First-principles data

Experiment gives Sb2SeTe2 (R-3m) a = 4.178, c = 29.896 Å (rhombohedral tetradymite, 300 K, hexagonal setting, powder XRD). Calculations on tetradymite-type Sb2SeTe2 (R-3m) with r2SCAN+D3(BJ) yield a cell parameter a of 4.200 angstrom and a unit-cell edge length c of 30.53 angstrom.

Calculations on tetragonal Mn4AlGa3Ge4 (I4mm) with DFT (r2SCAN) yield a formation energy per atom of -0.14 eV per atom.

With DFT (r2SCAN), we obtain for bromine replacing boron (site 4 of 4) in beta-B3Si (on 1 of 48 sublattice sites) (remark: doubtful: the cell isn't fully relaxed) a substitution energy of 7.17 eV.

Calculations on yttrium replacing calcium (8-fold site) in rhombohedral Ca4IrO6 (R-3c) (on 1 of 16 sublattice sites) with DFT (PBEsol) yield a computed max. energy gap near EF of 2.425 eV and a computed ε(lowest unoccupied) − ε(highest occupied) of 0.000 eV.

With HSE06+D3, we obtain for a sheet of SrH2S2 (P-3m1) (4 layers) a computed direct band gap of 4.835 eV and a mh* (harmonic average over directions) of 0.803 m0.

With PBEsol0, we obtain for a neutral native oxygen interstitial in orthorhombic LiMnO2 (Fddd) (periodic cell with 32 atoms) a computed max. energy gap near EF of 4.122 eV, a computed ε(lowest unoccupied) − ε(highest occupied) of 4.122 eV, a total magnetic moment per cell of 0.000 μ_B and a largest single-site spin moment (m_max) of 3.443 μ_B.

With PET-OMat-S (machine-learned potential), we obtain for the (110) surface of Ag3Al5 (P4/mmm) (8.1 Å film) a specific surface energy of 0.88 J m⁻².

With hybrid DFT (HSE06), we obtain for a neutral Nb vacancy (site 2 of 2) in HfNb2TiO8 (Pm) (24-atom cell, from the pure elements) (remark: doubtful: it includes the strain energy of another functional's geometry) a defect formation enthalpy ΔHf of 5.31 eV.